DFT results

Calculations on the neutral W vacancy (next to 8 W) in TaW5Mo2 in I4/mmm (32-atom supercell) with HSE06 yield a D(E) averaged from about 0.4 eV below to about 0.4 eV above EF of 0.404 states/eV per atom.
Calculations on neutral antisite Co on the Ni sublattice in Co2Pt3Ni in P-3 (36-atom supercell) with PBEsol+DMFT yield a maximum long-time d-shell magnetic moment in the paramagnetic phase of 1.434 μ_B and a largest instantaneous d-shell magnetic moment of 1.842 μ_B.
Calculations on SnBiSe3 in R-3 with r2SCAN+D3(BJ) yield a volume per atom of 29.4 Å3/atom.
With HSE06, we obtain for the (010) surface of TiAu2Zn2 in Cmcm (8.6 Å film) a vacuum work function of 4.29 eV.
With r2SCAN, we obtain for the neutral Pd vacancy (site 1 of 2) in Pd3Au12In in P4/mmm (32-atom cell, chemical potentials of the pure elements) an energy of formation of 0.81 eV.
With r2SCAN, we obtain for the neutral F vacancy (site 2 of 5) in BaAgF5 in P-1 (28-atom supercell) an average nearest-neighbor outward relaxation at the defect site of 0.045 Å and a greatest distance moved by any host atom of 0.265 Å.
With BEEF-vdW, we obtain for the Ir4CoAl5(110) surface in P4/mmm (8.4 Å thick film) (remark: doubtful) a largest on-site spin moment of 0.378 μ_B.
With N12-SX, we obtain for chalcopyrite MgGeP2 a calculated largest Eg near the Fermi energy of 2.301 eV and a calculated HOMO-LUMO gap of 2.301 eV. In the lab, MgGeP2 (sphalerite, F-43m) shows a band gap of 2.0 eV.
With HSE06, we obtain for a (0001)-oriented slab of Fe2Co2Ge (thickness t ≈ 12 Å (ordered-cell indices)) a calculated energy band gap of 0.00 eV.
With evGW0@PBEsol, we obtain for InAl3As3Sb in P3m1 a calculated largest Eg near the Fermi energy of 1.086 eV and a calculated HOMO-LUMO gap of 1.086 eV.
Calculations on the (11-20) surface of GaPbIO6 in P312 (7.8 Å film) with HSEsol yield an electron affinity of 4.63 eV.
With LDA, we obtain for the V4W5(100) surface in I4/mmm (9.2 Å thick film) a D(E) averaged from about 0.2 eV below to about 0.2 eV above EF of 1.265 states/eV per atom, a spin polarization near the Fermi level of 22.40 % and a largest on-site spin moment of 1.078 μ_B.
Calculations on Ag substituting for Cd (site 3 of 5) in Cd5ZnS5Te in P3m1 (1 in 20) with AM05 (remark: doubtful: it includes the strain energy of another functional's geometry) yield a substitution energy of 1.42 eV.
With vdW-DF-cx, we obtain for Mg substituting for Li in LiCl2 in P-1 (1 in 8) a calculated largest Eg near the Fermi energy of 1.986 eV and a calculated HOMO-LUMO gap of 0.718 eV.
With HSE06, we obtain for P substituting for O (4-fold site) in Sr2SnO4 in Cmce (1 of 16 replaced) a calculated largest Eg near the Fermi energy of 1.385 eV, a calculated HOMO-LUMO gap of 1.247 eV, a net spin magnetic moment per cell of 1 μ_B and a largest on-site spin moment of 0.455 μ_B. Measurements on undoped Sr2SnO4 (Cmce) find an optical gap of 4.6 eV (roughly, at an unstated temperature, by optical absorption).
Calculations on the (110) surface of K3Sb2 in C2/c (12.9 Å film) with vdW-DF-cx (remark: doubtful: it includes the strain energy of another functional's geometry) yield a specific surface energy of 0.33 J m⁻².
With PBEsol, we obtain for Sb substituting for Se in a sheet of Nb2WS4Se2 (1 of 8 replaced) a substitution energy of 1.60 eV.
Calculations on the PdGaO2(11-20) surface in R-3m (5.9 Å thick film) with PBEsol yield a specific surface energy of 1.32 J m⁻².
Calculations on VZn2CdGa3 in C2/m with r2SCAN yield a volume per atom of 16.6 Å3/atom.
Calculations on Sn substituting for In (site 1 of 6) in In6AlP6As in R3m (1 of 18 replaced) with PET-MAD-S 1.6+D3(BJ) (machine-learned potential) yield a substitution energy of 0.76 eV.
With HSE06, we obtain for Mg5S4Se in I4/mmm a calculated energy band gap of 3.52 eV.
Calculations on the La3Rh4Ga2(010) surface in C2/m (6.3 Å thick film) with HSE06 (remark: doubtful: it includes the strain energy of another functional's geometry) yield a specific surface energy of 1.15 J m⁻².
Calculations on Ge3SnSi4 in Cm with r2SCAN yield an enthalpy of mixing ΔH_mix from the I-42m end members Ge3Si5 and Ge3Sn5 of 31.86 meV per atom.
With SevenNet-l3i5 (machine-learned potential), we obtain for MgAlGaO4 in Imma a formation energy of -2.55 eV per atom.
Calculations on C40 VSi2 with PBEsol yield a D(E) averaged from about 0.4 eV below to about 0.4 eV above EF of 0.475 states/eV per atom.
With r2SCAN, we obtain for a (11-20)-oriented slab of HfAgZn (~9 Å thick, outermost Ag replaced by In) a vacuum work function of 4.39 eV.
With HSE06, we obtain for Nb substituting for W in a sheet of Ag2WSe4 (1 of 4 replaced) a calculated largest Eg near the Fermi energy of 1.438 eV and a largest on-site spin moment of 0.070 μ_B.
Calculations on the (10-10) surface of HfPo in P63/mmc (9.6 Å film) with r2SCAN+SOC (remark: doubtful: the cells may differ in a second way, such as a distortion that only some of them made, so their differences needn't come from the stated change) yield a vacuum work function of 3.77 eV.
Calculations on the neutral Cd vacancy (site 2 of 4) in Cd4HgSSe4 in Imm2 (30-atom supercell) with r2SCAN yield an average nearest-neighbor outward relaxation at the defect site of -0.115 Å and a greatest distance moved by any host atom of 0.263 Å.
With r2SCAN, we obtain for Te substituting for As (site 3 of 5) in In6Ga2As5Sb3 in Pm (1 of 10 replaced) a cell length a of 8.773 Å, a lattice parameter b of 4.420 Å, a c of 12.43 Å, an average distance from the dopant site to its 4 nearest neighbors of 2.926 Å and a change in cell volume per atom of 2.370 %.
Calculations on the BaBiS2F(100) surface in P4/nmm (10.3 Å thick film) with vdW-DF3-opt1 yield an electron affinity of 4.61 eV.
With N12, we obtain for the Y3Sc2(001) surface in C2/c (8.3 Å thick film) (remark: doubtful: it includes the strain energy of another functional's geometry) a specific surface energy of 1.42 J m⁻².